* silver chromium disulfide (AgCrS2) [P63mc]: DFT-r2SCAN average volume per atom 18.4 A^3/atom; vs measured: AgCrS2 (R3m): volume = 17.93 Å³/atom (4 K, diffraction)
* Y-Co-Pd compound Y4CoPd11 [I4/mmm]: DFT-r2SCAN ΔEf -0.80 eV/atom
* manganese ruthenium silicide MnRuSi [P-62m]: DFT-r2SCAN density ρ 7.58 g/cm³, decomposition energy (negative if stable) -30 meV/atom, cohesion energy 5.29 eV/atom, N(EF) 0.27 per eV per atom
* Ga2TeSe2 [Cc]: r²SCAN+rVV10 density ρ 5.33 g/cm³, decomposition energy (negative if stable) 30 meV/atom, cohesion energy 3.36 eV/atom
* Ba4Mn2TaSbO11F [I4mm]: DFT-r2SCAN ΔEf -2.82 eV/atom
* YCu3AlTc3O12 [R-3]: r²SCAN+U elastic shear modulus 105 GPa, Young's modulus E 274 GPa
* titanium ruthenium osmium antimonide Ti3Ru3OsSb2 [R3m]: DFT-r2SCAN density ρ 9.95 g/cm³, decomposition energy (negative if stable) 41 meV/atom, cohesion energy 5.77 eV/atom
* zirconium vanadium oxide ZrV2O6 [C2/m]: r²SCAN+U calculated Eg^dir 1.36 eV
* cobalt aluminum oxide CoAlO3 [R32]: r²SCAN+U average volume per atom 8.5 A^3/atom
* zinc vanadium nitride Zn2VN3 [Cmc21]: DFT-HSE06 calculated Eg^dir 2.53 eV; vs measured: Zn2VN3 (alloy, P63mc): band gap = 2.15 eV (film, optical transmittance edge)
* CuCr4VOS7 [R3m]: DFT-r2SCAN elastic shear modulus 37 GPa, Young's modulus E 95 GPa
* magnesium zinc nickel telluride Mg5Zn2NiTe8 [Imm2]: DFT-r2SCAN average volume per atom 31.5 A^3/atom
* BNO4(001) [P21]: r²SCAN+rVV10 surface energy 0.11 J/m2
* nickel molybdenum nitride Ni2Mo6N9 [P63/mcm]: DFT-r2SCAN elastic shear modulus 159 GPa, Young's modulus E 400 GPa
* copper tungsten oxide Cu4WO5 [P4/nmm]: DFT-r2SCAN density ρ 6.18 g/cm³, decomposition energy (negative if stable) 149 meV/atom, cohesion energy 4.86 eV/atom
* gold tin oxide Au2Sn2O3 [Pmn21]: r²SCAN+rVV10 net magnetization 0.00 μB per atom